DFT results

PdNiSi2 (Pmm2, #25), (110) slab, slab thickness = 11.4 Å / r2SCAN meta-GGA / nearest-neighbor distance averaged over all atoms 2.347 Å / film thickness measured between the outermost atomic centers 9.321 Å / shortest interatomic distance 2.274 Å
beta-PbO (Pbcm), sheet, 1 layer / r2SCAN+rVV10 / theoretical smallest direct gap 3.247 eV [experiment: bulk PbO (P4/nmm): smallest direct gap 2.84 eV (300 K, optical absorption)]
LuInTa2O8 (P2, #3) / r2SCAN meta-GGA / Γ-point frequency of the computational cell's topmost phonon branch 820.7 cm-1 / energy relative to the composition-weighted average of InTaO4 and LuTaO4 in their P2/c forms 7.562 meV per atom
iridium, (110) slab, slab thickness = 6.8 Å / SevenNet-0 (machine-learned potential) / surface energy γ 3.16 J/m²
Na3Ag2Cl5 (C2/m, #12), (100) slab, slab thickness = 22.9 Å / DFT (PBE) / nearest-neighbor distance averaged over all atoms 2.709 Å / film thickness measured between the outermost atomic centers 21.74 Å / shortest interatomic distance 2.497 Å
trigonal lithium niobate, (11-20) slab, slab thickness = 10.3 Å / HSE06@PBE / E_vac − E_CBM 3.08 eV [experiment: LiNbO3 (R3c): electron affinity 1.5 eV]
Li2Si (R-3m, #166) / r2SCAN meta-GGA / DOS near E_F (about ±0.4 eV) 0.175 states/eV per atom
B2 CuPd / DFT (PBEsol) (remark: doubtful: the cell and its end members may not have kept one structure) / mixing enthalpy (reference states: Pd and Cu, both in space group Fm-3m) -109.6 meV per atom
ordered AlP0.25Sb0.25As0.5 (Cm, #8) / PBE+D3 / ΔH_f -0.40 eV per atom
tin diselenide (I-42d, #122) / DFT (PBEsol) / atomic volume 30.1 Å³ per atom [experiment: SnSe2 (P-3m1): volume 25.73 Å³/atom (diffraction)]
NiAs-type chromium monotelluride, (10-10) slab, slab thickness = 7.0 Å / DFT-LDA / DOS near E_F (about ±0.2 eV) 0.457 states/eV per atom / spin polarization ratio near the Fermi energy 29.39 % / maximum local spin moment 4.118 Bohr magnetons
wurtzite GaAs (P63mc) / DFT (PBEsol) / theoretical E_gap 0.39 eV [experiment: GaAs (zincblende, F-43m): band gap 1.42 eV (300 K, spectroscopic ellipsometry)]